DFT results

When substitutional Se on the S site in BSF (No. 11) (1 in 16) is calculated with r²SCANh, the calculated largest energy gap near the Fermi level is 3.837 eV and the calculated highest occupied to lowest unoccupied eigenvalue gap is 3.837 eV.
We ran BEEF-vdW on substitutional Na on the Sr site in tetragonal strontium hafnium oxide (No. 140) (1 in 6) and found that its calculated largest energy gap near the Fermi level is 4.248 eV and its calculated highest occupied to lowest unoccupied eigenvalue gap is 0.000 eV. Experiment gives undoped SrHfO3 (cubic perovskite, Pm-3m) a band gap of 6.1 eV.
We ran HSE on a neutral missing Ga atom (site 2 of 3) in InGa2P3 (No. 3) (24-atom cell) and found that its calculated largest energy gap near the Fermi level is 1.469 eV.
We ran GGA-PBEsol on substitutional Ru on the Zn site in Ba2ZnO3 (No. 15) (1 in 4) (remark: doubtful) and found that its calculated largest energy gap near the Fermi level is 0.603 eV.
When substitutional S on the O site (4-fold site) in SrAuO2 (No. 12) (1 in 12) is calculated with HSE, the calculated largest energy gap near the Fermi level is 2.771 eV and the calculated highest occupied to lowest unoccupied eigenvalue gap is 2.771 eV.
We ran HSE on GaAl5Sb6 (No. 25) and found that its calculated largest energy gap near the Fermi level is 1.550 eV and its calculated highest occupied to lowest unoccupied eigenvalue gap is 1.550 eV.
When a neutral missing C atom in Y2CI2 (No. 166) (35-atom cell) is calculated with HSE06+D3(BJ), the calculated largest energy gap near the Fermi level is 0.862 eV and the calculated highest occupied to lowest unoccupied eigenvalue gap is 0.000 eV.
When substitutional Ag on the Cd site in cadmium germanium nitride (CdGeN2) (No. 122) (6.25% Ag) is calculated with HSE12s (remark: doubtful), the calculated largest energy gap near the Fermi level is 1.329 eV.
We ran PBEsol+D3 on I substituting for S (site 2 of 3) in Cu3AsS4 (Pmn21) (1 in 16) and found that its calculated largest energy gap near the Fermi level is 1.003 eV and its calculated highest occupied to lowest unoccupied eigenvalue gap is 0.000 eV. Measurements on undoped Cu3AsS4 (Pmn21) find a band gap of 1.36 eV.
We ran HSE on substitutional Br on the S site in ordered Mg0.5Zn0.5S (No. 115) (under +1.5% of biaxial strain in the (001) plane, 1 in 16) (remark: doubtful: the k-mesh, or the interpolation on it, may be too coarse) and found that its calculated largest energy gap near the Fermi level is 3.603 eV.
We ran GGA-PBEsol on a neutral missing Sn atom (6-fold site) in tritin tetraoxide (Sn3O4) (No. 55) (42-atom cell) and found that its calculated largest energy gap near the Fermi level is 0.816 eV and its calculated highest occupied to lowest unoccupied eigenvalue gap is 0.000 eV. Experiment gives undoped Sn3O4 (phase not stated) an optical gap of 2.73 eV (microwave-hydrothermal flower-like microspheres).
We ran HSE on Cd substituting for Cu in BaCu2O2 (I41/amd) (1 in 12) and found that its calculated largest energy gap near the Fermi level is 1.338 eV, its calculated highest occupied to lowest unoccupied eigenvalue gap is 0.765 eV, its net μ_spin per cell is 0.999 μ_B and its maximum local spin moment is 0.177 μ_B.
When chalcopyrite cadmium silicon diphosphide is calculated with OFR2, the calculated largest energy gap near the Fermi level is 1.416 eV and the calculated highest occupied to lowest unoccupied eigenvalue gap is 1.416 eV. Experimentally, it has a band gap of 2.2 eV.
We ran r²SCAN+D3(BJ) on Bi3InTe6 (No. 8) and found that its calculated largest energy gap near the Fermi level is 0.313 eV and its calculated highest occupied to lowest unoccupied eigenvalue gap is 0.313 eV.
When ordered In0.25Ga0.5Al0.25As (No. 121) is calculated with DFT-LDA, the calculated largest energy gap near the Fermi level is 0.339 eV and the calculated highest occupied to lowest unoccupied eigenvalue gap is 0.339 eV.
We ran HSE on substitutional Br on the I site in Rb3OI (No. 194) (1 in 6) and found that its calculated largest energy gap near the Fermi level is 2.059 eV and its calculated highest occupied to lowest unoccupied eigenvalue gap is 2.059 eV.
We ran r²SCAN+rVV10 on a neutral Bi self-interstitial in BaRhBiO6 (No. 149) (27-atom cell) and found that its calculated largest energy gap near the Fermi level is 0.614 eV and its calculated highest occupied to lowest unoccupied eigenvalue gap is 0.000 eV.
When Ca6Sn2O (No. 225) is calculated with r²SCAN+rVV10, the calculated largest energy gap near the Fermi level is 0.424 eV and the calculated highest occupied to lowest unoccupied eigenvalue gap is 0.424 eV.
When a neutral He interstitial in LuCuO2 (P63/mmc) (32-atom cell) is calculated with HSE, the calculated largest energy gap near the Fermi level is 3.640 eV and the calculated highest occupied to lowest unoccupied eigenvalue gap is 3.640 eV.
When Al substituting for Pb (site 1 of 2) in Pb3SnSe4 (Cmmm) (1 in 12) is calculated with optB88-vdW, the calculated largest energy gap near the Fermi level is 0.385 eV and the calculated highest occupied to lowest unoccupied eigenvalue gap is 0.000 eV.
When substitutional Pd on the Sn site in CdI2-type stannic selenide (1 in 9) is calculated with r²SCAN+rVV10, the calculated largest energy gap near the Fermi level is 0.949 eV and the calculated highest occupied to lowest unoccupied eigenvalue gap is 0.949 eV. In experiments on undoped SnSe2 (P-3m1), the band gap is 1.2 eV (300 K, optical absorption).
We ran HSE on a neutral Cr-on-P antisite in LaCrP2O8 (No. 147) (36-atom cell) (remark: doubtful) and found that its calculated largest energy gap near the Fermi level is 2.437 eV.
We ran r²SCAN on Mg2PdO4 (Cmmm) and found that its calculated largest energy gap near the Fermi level is 1.987 eV and its calculated highest occupied to lowest unoccupied eigenvalue gap is 1.987 eV.
We ran PBEsol+D3(BJ) on LaAuOS (No. 67) and found that its calculated largest energy gap near the Fermi level is 0.846 eV and its calculated highest occupied to lowest unoccupied eigenvalue gap is 0.846 eV.